First-principles data

Crystal  Space group  Case  Theory  Computed E_gap [eV]  measured
rhombohedral ZrNiSi4  R-3m  -  r2SCAN+rVV10  0.0  -
rhombohedral W3Mo3SnGe  R3  on the lattice of Nb3Mo3SnGe  r2SCAN+SOC  0.0  -
rhombohedral Li2MgZnH6  R3  at 12 GPa  GW (G0W0@PBE)  4.7  -
hexagonal NbW3CN3  P-6m2  -  PBEsol+DMFT  0.0  -
orthorhombic ordered Ge0.5Sn0.5  Pmma  -  hybrid DFT (HSE06)  0.0  -
BaSbAsO6  P312  at 4 GPa  DD-r2SCANH  6.9  -
2H-Si  -  +1% uniaxial strain along [0001]  HSE12  1.3  unstrained Si (4-layer polytype, P63/mmc): band gap = 1.2 eV (optical transmission)
monoclinic Ag2PbO2  C2/c  -  r2SCAN+rVV10  1.4  -
monoclinic PbSnSSe  P2/m  +1.6% biaxial strain in the (010) plane, other dimensions held  hybrid DFT (HSE06)  0.2  -
tetragonal RhPb2  I4/mcm  -  DFT (r2SCAN)  0.0  band gap = 0 eV (C16, a metal, no gap)
In2GaAsSb2  P3m1  -0.75% biaxial strain in the (0001) plane  DFT (r2SCAN)  0.0  -
KBaHgSb  F-43m  -  DFT (PBEsol)  0.8  -